Q: What does AM05 give for PGO (P3)?
A: The isotropic shear modulus is 19.8 GPa, the Young's modulus (isotropic average) is 49.2 GPa, the isotropic transverse contraction ratio is 0.241, the c11 is 61.3 GPa, the c12 is 23.4 GPa and the c13 is 12.0 GPa.
In experiments on it, the shear modulus is 23.82 GPa (trigonal, single crystal, 298 K, Hill average of single-crystal constants, adiabatic, ultrasonic pulse), the Poisson's ratio is 0.248 (trigonal, single crystal, 298 K, Hill average of single-crystal constants, adiabatic, resonance), the C11 is 67.8 GPa (298 K, ultrasonic pulse superposition), the C12 is 25.7 GPa (298 K, ultrasonic) and the C13 is 17.9 GPa (298 K, ultrasonic pulse superposition).